When MnInSi (Pmmm) is calculated with PBEsol+DMFT, the calculated band gap is 0.0 eV.
When LaRh2In2B (P4/mmm, tetragonal) is calculated with HSE06, the calculated band gap is 0.0 eV.
When ordered K0.5Na0.5LiSe (P4mm, tetragonal) (on the lattice of KNaLi2S2) is calculated with HSE06, the calculated band gap is 3.5 eV.
We ran LDA on LaNi2P2 (I4/mmm) (at 7.5 GPa) and found that its calculated band gap is 0.0 eV. Experimentally, LaNi2P2 (I4/mmm) at ambient pressure has a band gap of 0 eV (a metal, no gap).
When Au3Ag2 (Immm, orthorhombic) is calculated with HSE12, the calculated band gap is 0.0 eV.
When OsPt5 (Cmmm) is calculated with r²SCAN+rVV10, the calculated band gap is 0.0 eV.
We ran PBEsol on MoTaNbAl9 (Fmm2, orthorhombic) and found that its calculated band gap is 0.0 eV.
When K2YInO4 (P2/m, monoclinic) is calculated with WC, the calculated band gap is 2.6 eV.